DFT results

Q: What does LDA give for Hf₂S₆Ti (C2/m, No. 12)?
A: The calculated widest gap near the Fermi level is 0.210 eV and the calculated gap between filled and empty levels is 0.210 eV.

Task: estimate the r2SCAN result for As₇Ga₇InSe (P1, No. 1) (middle pair).
Answer: calculated widest gap near the Fermi level 0.630 eV and calculated gap between filled and empty levels 0.000 eV

Q: What does optB88-vdW give for W2S2SeTe (P3m1)?
A: The calculated widest gap near the Fermi level is 0.510 eV and the calculated gap between filled and empty levels is 0.510 eV.

Q: What does HSE06 give for germanium substituting for arsenic (GeAs) (site 2 of 6) in Al₅As₆Ga (Cm, No. 8) (substitution level 1/18)?
A: The calculated widest gap near the Fermi level is 1.356 eV, the calculated gap between filled and empty levels is 0.000 eV and the largest spin moment on one atom is 0.132 μB.

Q: What does RPBE give for tellurium substituting for arsenic (TeAs) (next to 2 Al and 2 Ga) in AlAs₂Ga (I4̄m2, No. 119) (substitution level 1/16)?
A: The calculated widest gap near the Fermi level is 0.840 eV and the calculated gap between filled and empty levels is 0.000 eV.

Task: estimate the HSEsol result for Ge substituting for N (site 2 of 2) in β-Sn3N4 (P63/m) (1 in 16).
Answer: calculated widest gap near the Fermi level 0.543 eV and calculated gap between filled and empty levels 0.000 eV
Measurements on undoped Sn3N4 (γ, spinel, Fd-3m) find a band gap of 1.55 eV.

Task: estimate the HSE06 result for Se₅Ta₂ (Pbam, No. 55).
Answer: calculated widest gap near the Fermi level 0.564 eV and calculated gap between filled and empty levels 0.564 eV

Task: estimate the revPBE+D3(BJ) result for a neutral vacancy on the sulfur sublattice (VS) (site 3 of 3) in AgGeLa₃S₇ (P6₃, No. 173) (24-atom simulation cell).
Answer: calculated widest gap near the Fermi level 1.786 eV and calculated gap between filled and empty levels 1.786 eV
When undoped AgGeLa3S7 (hexagonal, P63) is measured, the band gap is 2.5 eV.

Task: estimate the PBE result for S substituting for As in wurtzite AlAs (P63mc) (1 in 18).
Answer: calculated widest gap near the Fermi level 1.417 eV and calculated gap between filled and empty levels 0.000 eV
In experiments on undoped AlAs (F-43m), the band gap is 2.17 eV (298 K).

Q: What does PBE give for a neutral Li interstitial in MgZn3O4 (P3m1) (32-atom cell)?
A: The calculated widest gap near the Fermi level is 1.036 eV and the calculated gap between filled and empty levels is 0.000 eV.
Experimentally, MgZn3O4 (alloy, P63mc) has a band gap of 3.83 eV (film, optical absorption).

Q: What does PBE give for a sheet of cadmium iodide (CdI₂) (at an in-plane biaxial strain of +2.25%)?
A: The calculated widest gap near the Fermi level is 2.600 eV and the calculated gap between filled and empty levels is 2.600 eV.

Task: estimate the HSE06@PBE result for neutral barium on the calcium site (BaCa) in barium calcium tungstate (Ba₂CaWO₆) (I4/m, No. 87) (40-atom simulation cell).
Answer: calculated widest gap near the Fermi level 4.622 eV and calculated gap between filled and empty levels 4.622 eV
Experiment gives undoped Ba2CaWO6 (I4/m) a band gap of 3.6 eV (powder, diffuse reflectance).

Task: estimate the HSEsol result for Ta substituting for Zr (4-fold site) in Zr3GeO8 (I-42m) (1 in 6).
Answer: calculated widest gap near the Fermi level 4.016 eV, calculated gap between filled and empty levels 1.220 eV, net spin moment of the cell 1 μB and largest spin moment on one atom 0.687 μB

Q: What does PBE give for a neutral vacancy on the lutetium sublattice (VLu) in Al₂LuO₆Y (Imm2, No. 44) (40-atom simulation cell)?
A: The calculated widest gap near the Fermi level is 4.672 eV and the calculated gap between filled and empty levels is 0.000 eV.

Q: What does revPBE+D3(BJ) give for Pb substituting for Bi (site 1 of 3) in BiTe (P-3m1) (1 in 18)?
A: The calculated widest gap near the Fermi level is 0.206 eV and the calculated gap between filled and empty levels is 0.000 eV.

Q: What does r2SCAN give for Cd₄S₃Se (Pmm2, No. 25)?
A: The calculated widest gap near the Fermi level is 1.330 eV and the calculated gap between filled and empty levels is 1.330 eV.